Formula & Space group & Functional & Result & lab value \\
\hline
PdCrCl6 & C2 & r2SCAN+U & heat of formation -1.0 eV atom⁻¹ & - \\
MnMo2N3 & P4/mmm & r2SCAN & B0 287 GPa & - \\
UPt2GaGe & Cmme & r2SCAN & net magnetization 0.0 μ_B/atom & - \\
Cs2GeAs2 & Ibam & r2SCAN+rVV10 & net magnetization 0.0 μ_B/atom & - \\
Eu2GaTaO6 & P21/c & PBE & heat of formation -2.7 eV atom⁻¹ & - \\
RbCoPd4 & Cmmm & r2SCAN & mass density 8.42 g/cm3; ΔE vs. competing phases 198 meV/atom; energy of cohesion 3.47 eV atom⁻¹; DOS(EF) 0.63 per eV per atom & - \\
Ba2BiScO6 & Fm-3m & HSE06 & computed energy band gap 3.5 eV & - \\
RbLiCd3S4 & P3m1 & r2SCAN & net magnetization 0.0 μ_B/atom & - \\
cotunnite-type MnF2 & Pnma & r2SCAN+U+rVV10 & atomic volume 11 Å^3/atom & MnF2 (P42/mnm): volume 13.11 Å³/atom (diffraction) \\
In3GaP4 & P-43m & HSE06 & computed Eg (direct) 1.58 eV & In0.75Ga0.25P (P63mc): band gap 1.6 eV (nanostructure, 10 K, photoluminescence assigned to band-to-band emission) \\
ferric oxyhydroxide & Pmn21 & r2SCAN+U & computed Eg (direct) 1.92 eV & - \\
CaEu2H6 & P-6 & r2SCAN & mass density 5.05 g/cm3; ΔE vs. competing phases 7 meV/atom; energy of cohesion 2.95 eV atom⁻¹ & - \\
demicheleite-(Br) (BiSBr) & Pnma & optB86b-vdW & net magnetization 0.0 μ_B/atom & - \\
α-lithium gallate & R-3m & r2SCAN & B0 141 GPa & - \\
Nb2B3Br15 & P3 & HSE06 & computed energy band gap 1.6 eV & - \\
RbPdPb & F-43m & r2SCAN & heat of formation -0.1 eV atom⁻¹ & - \\
potassium hexachloroniobate(IV) & P4/mnc & r2SCAN & heat of formation -1.9 eV atom⁻¹ & K2NbCl6 (Fm-3m): formation enthalpy -1594 kJ/mol, or -1.836 eV/atom \\
YTOS & I4/mmm & HSE06 & net magnetization 0.0 μ_B/atom & - \\
Ba2AuBi6 & Fm-3m & r2SCAN+rVV10 & net magnetization 0.0 μ_B/atom & - \\
RbKO & R-3m & rev-vdW-DF2 & net magnetization 0.0 μ_B/atom & - \\
Li2PdO2 & Immm & r2SCAN+rVV10 & heat of formation -1.5 eV atom⁻¹ & - \\
CsZnAs & P63/mmc & r2SCAN & heat of formation -0.6 eV atom⁻¹ & - \\
CsCoO2 & I-42d & r2SCAN+rVV10 & atomic volume 17 Å^3/atom & - \\
KScCl2F2 & P4/mmm & r2SCAN & net magnetization 0.0 μ_B/atom & - \\